First-principles data

Sr2UZnO6 [Fm-3m] by SevenNet-l3i5 (machine-learned potential) -> longitudinal wave velocity of the polycrystalline aggregate 5.063 km/s, transverse sound velocity vt of the polycrystalline aggregate 2.529 km/s, θD from the mean sound velocity 347.1 K
Ba1 Hg1 Pb1 Sr1 [F-43m, cubic] by PBEsol -> longitudinal wave velocity of the polycrystalline aggregate 2.702 km/s, transverse sound velocity vt of the polycrystalline aggregate 1.566 km/s, θD from the mean sound velocity 159.3 K
YSe [P63mc] by BLYP (remark: doubtful: it relaxed to a cell whose proportions differ from the given one's by over 8%) -> longitudinal wave velocity of the polycrystalline aggregate 3.412 km/s, transverse sound velocity vt of the polycrystalline aggregate 0.970 km/s, θD from the mean sound velocity 101.3 K
Ca2Co3Au [R-3m] by PBEsol -> longitudinal wave velocity of the polycrystalline aggregate 4.638 km/s, transverse sound velocity vt of the polycrystalline aggregate 2.464 km/s, θD from the mean sound velocity 324.2 K
Al1 Cr4 Mo1 [F-43m, cubic] by PET-OMat-S (machine-learned potential) -> longitudinal wave velocity of the polycrystalline aggregate 6.975 km/s, transverse sound velocity vt of the polycrystalline aggregate 3.587 km/s, θD from the mean sound velocity 509.9 K
Bi2 Cs1 [Fd-3m, cubic] by MACE-MPA-0 (machine-learned potential) -> longitudinal wave velocity of the polycrystalline aggregate 2.469 km/s, transverse sound velocity vt of the polycrystalline aggregate 1.231 km/s, θD from the mean sound velocity 121.1 K; vs expt.: Debye temperature = 123 K (single crystal, calorimetric, low-temperature specific heat)
Ag3 Te4 V1 [P-43m, cubic] by PET-OMAD-S (machine-learned potential) -> longitudinal wave velocity of the polycrystalline aggregate 1.848 km/s, transverse sound velocity vt of the polycrystalline aggregate 0.859 km/s, θD from the mean sound velocity 90.74 K
Mo1 Nb2 Ni1 [Fm-3m, cubic], at the lattice parameters of Nb2MoRu by PET-OMat-S (machine-learned potential) -> longitudinal wave velocity of the polycrystalline aggregate 5.052 km/s, transverse sound velocity vt of the polycrystalline aggregate 2.277 km/s, θD from the mean sound velocity 300.7 K
Co2 Cu3 Ni2 Pt1 [Fmmm, orthorhombic] by PBEsol -> longitudinal wave velocity of the polycrystalline aggregate 5.285 km/s, transverse sound velocity vt of the polycrystalline aggregate 2.666 km/s, θD from the mean sound velocity 394.8 K
Au1 Cr3 [Pm-3n, cubic] by PET-OMat-S (machine-learned potential) -> longitudinal wave velocity of the polycrystalline aggregate 4.532 km/s, transverse sound velocity vt of the polycrystalline aggregate 2.104 km/s, θD from the mean sound velocity 290.8 K
Lu6Al2O [Fm-3m] by MACE-MPA-0 (machine-learned potential) -> longitudinal wave velocity of the polycrystalline aggregate 3.680 km/s, transverse sound velocity vt of the polycrystalline aggregate 2.066 km/s, θD from the mean sound velocity 242.1 K
Ga1 Pd1 Zr6 [Pm-3, cubic] by MACE-MPA-0 (machine-learned potential) -> longitudinal wave velocity of the polycrystalline aggregate 4.650 km/s, transverse sound velocity vt of the polycrystalline aggregate 2.376 km/s, θD from the mean sound velocity 289.7 K
Cd1 Pd7 [Fm-3m, cubic] by GFN1-xTB (tight binding) -> longitudinal wave velocity of the polycrystalline aggregate 3.668 km/s, transverse sound velocity vt of the polycrystalline aggregate 1.341 km/s, θD from the mean sound velocity 180.1 K
C15 TaV2 [Fd-3m, cubic] by MACE-MPA-0 (machine-learned potential) -> longitudinal wave velocity of the polycrystalline aggregate 5.791 km/s, transverse sound velocity vt of the polycrystalline aggregate 3.082 km/s, θD from the mean sound velocity 414.4 K; vs expt.: Debye temperature = 295 K (polycrystal, from elastic constants, resonant ultrasound spectroscopy)
Co1 Nb7 [Im-3m, cubic] by PET-OMat-S (machine-learned potential) -> longitudinal wave velocity of the polycrystalline aggregate 5.100 km/s, transverse sound velocity vt of the polycrystalline aggregate 1.952 km/s, θD from the mean sound velocity 254.8 K
ZrPdPb [F-43m], on the lattice of TiPdPb by MACE-MPA-0 (machine-learned potential) -> longitudinal wave velocity of the polycrystalline aggregate 4.396 km/s, transverse sound velocity vt of the polycrystalline aggregate 1.944 km/s, θD from the mean sound velocity 236.4 K
AlB2-type CrB2 [P6/mmm] by r2SCAN -> longitudinal wave velocity of the polycrystalline aggregate 9.933 km/s, transverse sound velocity vt of the polycrystalline aggregate 6.160 km/s, θD from the mean sound velocity 1016 K; vs expt.: Debye temperature = 545 K (calorimetric, low-temperature specific heat)
Co3 Ni2 Rh1 [Amm2, orthorhombic] by r2SCAN -> longitudinal wave velocity of the polycrystalline aggregate 6.026 km/s, transverse sound velocity vt of the polycrystalline aggregate 3.115 km/s, θD from the mean sound velocity 462.6 K
Bi3 Mn4 [C2/m, monoclinic] by PBEsol -> longitudinal wave velocity of the polycrystalline aggregate 3.252 km/s, transverse sound velocity vt of the polycrystalline aggregate 1.923 km/s, θD from the mean sound velocity 235.1 K
Al1 Rh7 [Fm-3m, cubic] by GFN1-xTB (tight binding) -> longitudinal wave velocity of the polycrystalline aggregate 5.334 km/s, transverse sound velocity vt of the polycrystalline aggregate 3.043 km/s, θD from the mean sound velocity 422.8 K
YAgCuCd [F-43m] by MACE-MPA-0 (machine-learned potential) -> longitudinal wave velocity of the polycrystalline aggregate 3.462 km/s, transverse sound velocity vt of the polycrystalline aggregate 1.498 km/s, θD from the mean sound velocity 184.2 K
Ca2 Ge1 Zn1 [Fm-3m, cubic], at the lattice parameters of Ca2ZnSn by PBEsol -> longitudinal wave velocity of the polycrystalline aggregate 4.192 km/s, transverse sound velocity vt of the polycrystalline aggregate 2.701 km/s, θD from the mean sound velocity 299.5 K
Co4 Ru1 W1 [F-43m, cubic] by PET-OMat-S (machine-learned potential) -> longitudinal wave velocity of the polycrystalline aggregate 4.953 km/s, transverse sound velocity vt of the polycrystalline aggregate 3.028 km/s, θD from the mean sound velocity 436.0 K
Ca1 Mg1 [Pm-3m, cubic] by SevenNet-0 (machine-learned potential) -> longitudinal wave velocity of the polycrystalline aggregate 4.625 km/s, transverse sound velocity vt of the polycrystalline aggregate 2.402 km/s, θD from the mean sound velocity 254.2 K